Computed values

compound & space group & functional & bulk modulus B$_0$ [GPa] & measured \\
\hline
rhombohedral B4C & R-3m & MS2 & 242 & bulk modulus 240 GPa (ceramic, 298 K, sample density 2514 kg/m3, ultrasonic) \\
antifluorite magnesium plumbide & - & PET-OMAD, Reuss's bound at 300 K, on a structure that the potential relaxed and DFT didn't & 32 & bulk modulus 38.6 GPa (Voigt average from measured stiffnesses) \\
tetragonal copper(II) metaarsenite (CuAs$_2$O$_4$) & P4$_2$/mbc & DFT (r2SCAN) & 35 & - \\
MnB4 & P21/c & vdW-DF2 & 238 & bulk modulus 254 GPa (monoclinic, Peierls-distorted, synchrotron powder X-ray diffraction in diamond anvil cell) \\